* B3N [Cmmm]: optPBE-vdW calculated E_gap 0.00 eV
* NbW3S4Se4 [Imm2, #44], +2% strain applied along the [001] axis: HSEsol electronic density of states near the Fermi level (within about 0.4 eV) 0.228 states/eV per atom
* NbMoMgC [P-3m1, #164]: rev-vdW-DF2 electronic density of states near the Fermi level (within about 0.2 eV) 0.653 states/eV per atom
* ordered Sn0.4Si0.2Ge0.4 [R3m, #160], +2.4% (0001) biaxial strain, out-of-plane dimension fixed: SevenNet-0 (machine-learned potential) strain energy 9.347 meV atom⁻¹, mean in-plane stress σ∥ (positive = tensile) 2.188 GPa
* MoCo7 [P-6m2, #187]: PBEsol+SOC electronic density of states near the Fermi level (within about 0.2 eV) 0.973 states/eV per atom, highest spin moment of any atom 1.626 μ_B, magnitude of the largest atomic orbital magnetic moment 0.074 μ_B
* Fe5Ni6Al [Immm, #71]: PBEsol a-axis lattice constant 3.531 Å, unit-cell edge length b 7.030 Å, unit-cell parameter c 10.53 Å, crystallographic density Dx 8.361 g cm⁻³, average nearest-neighbor distance ⟨dNN⟩ 2.446 Å, shortest center-to-vertex distance in the Ni coordination polyhedron 2.422 Å
* Pd2CoIn [P4/mmm, #123]: MACE-MPA-0 (machine-learned potential) (remark: without LO-TO splitting) highest phonon wavenumber at q = 0 (without LO–TO splitting) 187 cm-1
* C8H6Br4 [P-1, #2], under 8 GPa pressure: PET-OMAD-S+D3(BJ) (machine-learned potential) atomic volume 10.4 Å³/atom [observed: C8H6Br4 (P-1) at ambient pressure: volume 14.70 Å³/atom (100 K, diffraction)]
* Hf3ZrO8 [P-4m2], -2% biaxial strain in the (001) plane: r2SCAN mean in-plane stress σ∥ (positive = tensile) -13.13 GPa
* Ta2MoO8 [Cmm2]: PBE0@PBE calculated Eg (direct) 3.922 eV
* V2MoZrN4 [P-6m2, #187]: MACE-MPA-0 (machine-learned potential) (remark: without LO-TO splitting) highest phonon wavenumber at q = 0 (without LO–TO splitting) 579 cm-1
* KP3O8 [C2/m, #12]: HSE06 formation enthalpy -2.24 eV/atom
* LaIrPtSi2 [P4/nmm, #129]: r2SCAN elastic stiffness constant C33 243.7 GPa, elastic stiffness constant C44 95.82 GPa, ν_VRH 0.276, longitudinal wave velocity of the polycrystalline aggregate 5.108 km s⁻¹, vt (polycrystal) 2.841 km s⁻¹, ΘD (elastic) 360.4 K
* RuCuAl [Imma], +0.5% uniaxial strain along [001]: r2SCAN atomic volume 12.9 Å³/atom
* AlAuB4 [P6/mmm, #191], under 9 GPa pressure: MN12-L electronic density of states near the Fermi level (within about 0.2 eV) 0.121 states/eV per atom
* Y4SeTe5 [C2/m], -2.4% biaxial strain in the (010) plane: r2SCAN electronic density of states near the Fermi level (within about 0.2 eV) 0.094 states/eV per atom, strain energy 9.428 meV atom⁻¹, mean in-plane stress σ∥ (positive = tensile) -1.889 GPa